Simulation summary

We ran r2SCAN+rVV10 on Ag2HgBr4 in Cmmm and found that its shear modulus μ is 10 GPa and its Young's modulus (Y) is 28 GPa.

When Ba(OH)₂·H₂O in Pm, #6 is calculated with r2SCAN+rVV10, the mass density is 4.19 g/cm³ and the E_coh per atom is 4.13 eV/atom. Measurements on Ba(OH)2(H2O) (phase not stated) find a density of 3.743 g/cm³ (298 K).

We ran DFT (PBE) on Ca₄Bi₂N in I4/mmm, #139 and found that its calculated VBM–CBM gap is 0.00 eV.

When LiReOs₂ in Fm-3m, #225 is calculated with DFT (r2SCAN), the shear modulus μ is 139 GPa and the Young's modulus (Y) is 362 GPa.

When CeMg8Zn in Cm is calculated with DFT (r2SCAN) (remark: the magnetic order is undecided), the largest local moment is 0.77 Bohr magnetons, the μ_0M_s is 0.00 T, the abs((N_↑ − N_↓)/(N_↑ + N_↓)) at EF is 0.0 % and the magnetic energy difference ΔE = E_other − EFM (lowest-energy other order) is -1 meV per magnetic atom.

When ThCr2Si2-type RbCo₂Se₂ is calculated with DFT (r2SCAN), the E_f is -0.60 eV/atom.

When brannerite-type cobalt metavanadate is calculated with DFT (r2SCAN), the volume is 11.2 Å³ per atom. Measurements on CoV2O6 (C2) find a volume of 11.12 Å³/atom (diffraction).

We ran r2SCAN+rVV10 on K₂PdBr₂Cl₂ in Cmmm, #65 and found that its volume is 29.9 Å³ per atom.

When K3Cr(O2)4 in I-42m is calculated with DFT (r2SCAN), the volume is 14.1 Å³ per atom. When K3Cr(O2)4 (I-42m) is measured, the volume is 14.14 Å³/atom (173 K, diffraction).

We ran PET-OMat, harmonic (on a structure that the potential relaxed and DFT didn't) on Ni₃UO₆ in C2/m, #12 and found that its lowest Γ-point optical phonon frequency from a machine-learned potential (negative if imaginary) is 109 1/cm, its MLIP highest zone-center phonon frequency without the non-analytical correction is 654 1/cm, its lowest vibrational wavenumber among modes that double the unit cell (machine-learned force field, negative when imaginary) is 65 1/cm, its frequency of the most unstable phonon mode with a machine-learned interatomic potential (negative, or 0 if all modes are stable) is 0 1/cm, its highest phonon frequency from a machine-learned interatomic potential is 672 1/cm and its ⟨ωph⟩ (ML potential) is 323 1/cm.

We ran DFT (r2SCAN) on Rb₂LaLuO₄ in P2/m, #10 and found that its volume is 18.0 Å³ per atom.

When GdRu₃B₂ in P6/mmm, #191 is calculated with DFT (PBE), the calculated VBM–CBM gap is 0.00 eV.

When ThTaN₃ in Pnma, #62 is calculated with r2SCAN+rVV10, the bulk modulus B is 262 GPa.

When dichlorine tetroxide (Cl₂O₄) in Pnma, #62 is calculated with r2SCAN+D4, the volume is 16.9 Å³ per atom.

We ran DFT (PBE) on LaRh₄B₄ in P4₂/n, #86 and found that its E_f is -0.59 eV/atom.

When NH₄(HF)₂F in Imm2, #44 is calculated with hybrid DFT (HSE06), the calculated VBM–CBM gap is 9.34 eV.

When Li6NBr3 in I4/m is calculated with G0W0 from HSE06, the lowest direct QP gap from one-shot GW starting from HSE06 is 4.73 eV and the minimum direct gap minus fundamental gap (G0W0 on HSE06) is 0.12 eV.

We ran DFT (r2SCAN) on V₄MoC₅ in I4/m, #87 and found that its volume is 9.2 Å³ per atom.

When Na₃AsSe₃ in P2₁3, #198 is calculated with r2SCAN+rVV10, the magnetic moment is 0.00 μ_B/atom.

We ran hybrid DFT (HSE06) on lead(II) fluoride (PbF₂) in P4/nmm, #129 and found that its calculated Eg^dir is 5.33 eV. Experimentally, PbF2 (cubic, Fm-3m) has a band gap of 5.0 eV.

When SrAlGeH in P3m1, #156 is calculated with DD-RSH-CAM with spin-orbit coupling, the calculated difference between the lowest direct and fundamental band gaps (E_dir − Eg) in DD-RSH-CAM is 0.63 eV.

When KSnP in R3m, #160 is calculated with hybrid DFT (HSE06), the calculated VBM–CBM gap is 1.44 eV.

We ran r2SCAN+rVV10 on chromium oxybromide (CrOBr) in Pmmn, #59 and found that its shear modulus μ is 33.5 GPa and its Young's modulus (Y) is 82.1 GPa.

When CuTiSnS₄ in Imma, #74 is calculated with DFT (r2SCAN), the volume is 19.5 Å³ per atom.